Computed values

Ru1 Si1 (space group P2$_{1}$3), cell parameters taken from CoSi by PBEsol => Poisson's ratio (Hill average) 0.336, longitudinal speed of sound in a polycrystal 9.161 km/s, transverse speed of sound in a polycrystal 4.557 km/s, elastic Debye temperature 694.2 K
skutterudite IrSb$_{3}$ by r²SCAN => Poisson's ratio (Hill average) 0.237, longitudinal speed of sound in a polycrystal 4.683 km/s, transverse speed of sound in a polycrystal 2.747 km/s, elastic Debye temperature 308.6 K; vs observed: longitudinal speed of sound 4675 m/s (skutterudite, 298 K, ultrasonic), transverse speed of sound 2717 m/s (skutterudite, 298 K, ultrasonic), Debye temperature 303 K (skutterudite)
C1 Hf1 (space group Fm$\bar{3}$m), cell parameters taken from NbC by PBE => Poisson's ratio (Hill average) 0.242, longitudinal speed of sound in a polycrystal 7.008 km/s, transverse speed of sound in a polycrystal 4.090 km/s, elastic Debye temperature 603.1 K; vs observed: unstrained C1 Hf1 (Fm-3m): Poisson's ratio 0.18 (298 K); unstrained C1 Hf1 (NaCl type, Fm-3m): Debye temperature 552 K (from elastic constants)
Li1 Pt7 (space group Fm$\bar{3}$m) by PBEsol => Poisson's ratio (Hill average) 0.333, longitudinal speed of sound in a polycrystal 4.557 km/s, transverse speed of sound in a polycrystal 2.278 km/s, elastic Debye temperature 312.0 K
3C-GeC by GFN1-xTB (tight binding) => Poisson's ratio (Hill average) 0.222, Vickers hardness (empirical estimate) 16.39 GPa, longitudinal speed of sound in a polycrystal 7.324 km/s, transverse speed of sound in a polycrystal 4.379 km/s, elastic Debye temperature 623.0 K
pyrite-type ZnS$_{2}$ by PBEsol => Poisson's ratio (Hill average) 0.285, longitudinal speed of sound in a polycrystal 5.876 km/s, transverse speed of sound in a polycrystal 3.224 km/s, elastic Debye temperature 416.8 K
rock-salt YAs (space group Fm$\bar{3}$m) by PBE => Poisson's ratio (Hill average) 0.226, longitudinal speed of sound in a polycrystal 5.136 km/s, transverse speed of sound in a polycrystal 3.057 km/s, elastic Debye temperature 346.1 K
C7 Ge1 (space group P$\bar{4}$3m) by PBE => Poisson's ratio (Hill average) 0.137, Vickers hardness (empirical estimate) 46.06 GPa, longitudinal speed of sound in a polycrystal 12.73 km/s, transverse speed of sound in a polycrystal 8.253 km/s, elastic Debye temperature 1392 K
diamond cubic Si (space group Fd$\bar{3}$m) by PBE => Poisson's ratio (Hill average) 0.215, Vickers hardness (empirical estimate) 9.466 GPa, longitudinal speed of sound in a polycrystal 8.696 km/s, transverse speed of sound in a polycrystal 5.242 km/s, elastic Debye temperature 631.1 K; vs observed: Poisson's ratio 0.279, Vickers hardness 12 GPa, longitudinal speed of sound 8433 m/s (diamond structure), transverse speed of sound 5845 m/s (diamond, 298 K), Debye temperature 650 K (diamond, 0 K)
zinc-blende ScN (space group F-43m) by r²SCAN => Poisson's ratio (Hill average) 0.357, longitudinal speed of sound in a polycrystal 7.909 km/s, transverse speed of sound in a polycrystal 3.732 km/s, elastic Debye temperature 511.9 K; vs observed: ScN (Fm-3m): Debye temperature 721 K
PtAs2 (space group Pa-3) by r²SCAN => Poisson's ratio (Hill average) 0.237, longitudinal speed of sound in a polycrystal 5.187 km/s, transverse speed of sound in a polycrystal 3.046 km/s, elastic Debye temperature 383.0 K; vs observed: Debye temperature 325 K (approximate)
double perovskite LiSr$_{2}$ReO$_{6}$ (space group Fm$\bar{3}$m) by PBEsol => Poisson's ratio (Hill average) 0.262, longitudinal speed of sound in a polycrystal 5.295 km/s, transverse speed of sound in a polycrystal 3.007 km/s, elastic Debye temperature 436.0 K